Computed values

At the DFT-HSE06 level, Ba$_{2}$YNbO$_{6}$ (barium yttrium niobate) (I4/m) shows a computed energy band gap of 4.60 eV. As measured, Ba2YNbO6 (Fm-3m) has a band gap of 3.8 eV (powder, diffuse reflectance).
According to DFT-HSE06, YScAg$_{2}$Sn$_{2}$ (P3m1) has a computed energy band gap of 0.00 eV.